Simulation summary

## rocksalt VC in Fm-3m, neutral interstitial hydrogen, carbon-rich, 32 atoms/cell
DFT-PBE results
remark: doubtful: it includes the strain energy of another functional's geometry
E_form: 1.8 eV

## lanthanum bismuth aluminum oxide (LaBiAl2O6) in I-42m, (100) facet, 10.7 Å thin film
DFT-PBE results
electron affinity χ: 3.5 eV

## niobium tungsten molybdenum sulfide (Nb2WMoS8) in P-6m2, antimony substitutional on sulfur (site 1 of 4), substituted fraction x = 1/24
rev-vdW-DF2 results
substitution energy E_sub: 2.3 eV

## magnesium zinc oxide (MgZn2O3) in R3, neutral magnesium vacancy (site 2 of 2), periodic cell with 24 atoms
DFT-r2SCAN results
total spin moment m_s of the cell: 2 μB
largest atomic spin magnetic moment: 0.325 μB

## CaB6 in Pm-3m, neutral B vacancy, 56-atom cell, B-rich
SevenNet-0 (machine-learned potential) results
E_form: 2.3 eV

## GeSb2Se2Te2 in R3m, 2D slab, 1L
DFT-PBE results
theoretical lowest direct bandgap: 0.895 eV

## Th in Fm-3m
r2SCAN+SOC results
density of states N(E) averaged over approximately E_F ± 0.2 eV: 1.145 states/eV per atom
average Fermi velocity: 6.418 10⁵ m/s

## Ge3Si3N8 in Cc
DFT-PBE results
a: 8.023 Å
b-axis length: 14.03 Å
lattice parameter c: 5.827 Å
interaxial angle β in the conventional cell: 90.59 deg

## (100) Ga5AsSb4 surface in I-4, 9.5 Å thin film
DFT-PBEsol results
theoretical lowest direct bandgap: 0.907 eV
measured: bulk GaAs0.2Sb0.8 (alloy, F-43m): band gap = 0.68 eV (polycrystal, 300 K, optical)

## zincblende ZnS in F-43m
DFT-PBE results
V/N: 20 Å³/atom
measured: volume = 20.51 Å³/atom (diffraction)

## aluminum gallium phosphide (AlGa2P3) in Cmc2_1, (100) facet, 5.8 Å thin film
DFT-PBE results
ionization potential: 5.7 eV

## Ta2Mo intermetallic in Fmmm, (001) facet, 20.4 Å thin film
SCAN results
remark: doubtful: it includes the strain energy of another functional's geometry
E_surf: 2.6 J/m2